First-principles data

trigonal Zr4S4Se3Te (P3m1) / r2SCAN+D3(BJ) / volume: 25 Å³/atom
NbTiPt6 (P4/mmm) / MACE-MPA-0 (machine-learned potential) / volume: 16 Å³/atom
CdAl4SbAs3Se (Pm) / r2SCAN meta-GGA / volume: 25 Å³/atom
tetragonal BaSrSnS4 (barium strontium tin sulfide) (I4mm) / HSE06 hybrid DFT / volume: 27 Å³/atom
monoclinic Ti-Ni-Al compound TiNi2Al5 (Cm) / HSE12s / volume: 14 Å³/atom
hexagonal VCuO2 (vanadium copper oxide) (P63/mmc) / TM / volume: 10 Å³/atom
tetragonal Fe6InSb (iron indium antimonide) (P4/mmm), biaxially strained by +2.4% in the (001) plane / PET-OMat-S (machine-learned potential) / volume: 14 Å³/atom
Ta5S8 (C2/m), +2.4% biaxial strain in the (100) plane / r2SCAN+D3(BJ) / volume: 18 Å³/atom
orthorhombic C2H6Br5SeTa (Cmc21), P = 2 GPa / r2SCAN+D3(BJ) / volume: 18 Å³/atom
monoclinic Sr2PbB3P3O15 (C2), uniaxial [100] strain of +3% / PET-OMat-S (machine-learned potential) / volume: 12 Å³/atom
Ti2Ni3Si4 (P-3m1) / r2SCAN meta-GGA / volume: 14 Å³/atom
orthorhombic CO2 (Pbcn) / r2SCAN+D3(BJ) / volume: 14 Å³/atom; vs observed: CO2 (Pa-3): volume = 14.82 Å³/atom (150 K, diffraction)
triclinic MoPd3Te2Se6 (P1) / r2SCAN meta-GGA / volume: 22 Å³/atom
KHgH3 (Pm-3m) / DFT-LDA / volume: 13 Å³/atom
Cu3Au-type TiPt3, uniaxial [110] strain of -3% / MEAM (force field) / volume: 15 Å³/atom; vs observed: unstrained TiPt3 (Pm-3m): volume = 14.80 Å³/atom (diffraction)
KTaO2 (P63/mmc) / HSE06 hybrid DFT / volume: 13 Å³/atom
C6H6N4O2 (P-1), -2% biaxial strain in the (100) plane / SevenNet-0+D3(BJ) (machine-learned potential) / volume: 9 Å³/atom; vs observed: unstrained C6H6N4O2 (P-1): volume = 9.31 Å³/atom (153 K, diffraction)
tetragonal MgCuZn2Se4 (magnesium copper zinc selenide) (I-42m), uniaxial [100] strain of -1% / PET-OMat-S (machine-learned potential) / volume: 24 Å³/atom
orthorhombic Sr3ZrTiRuO9 (Amm2) / DFT (PBEsol) / volume: 13 Å³/atom
monoclinic Cu3Si2GeP6 (C2) / r2SCAN meta-GGA / volume: 18 Å³/atom
monoclinic LaRuGeSi (P21/m) / HSE06 hybrid DFT / volume: 19 Å³/atom
tetragonal PbGeAs2 (P-4m2) / DFT (PBEsol) / volume: 29 Å³/atom
orthorhombic HgSnS (mercury tin sulfide) (Cmcm), P = 1 GPa / r2SCAN+rVV10 / volume: 26 Å³/atom
Pu4SeS3 (Pm-3m), +2.4% biaxial strain in the (001) plane / DFT-LDA / volume: 22 Å³/atom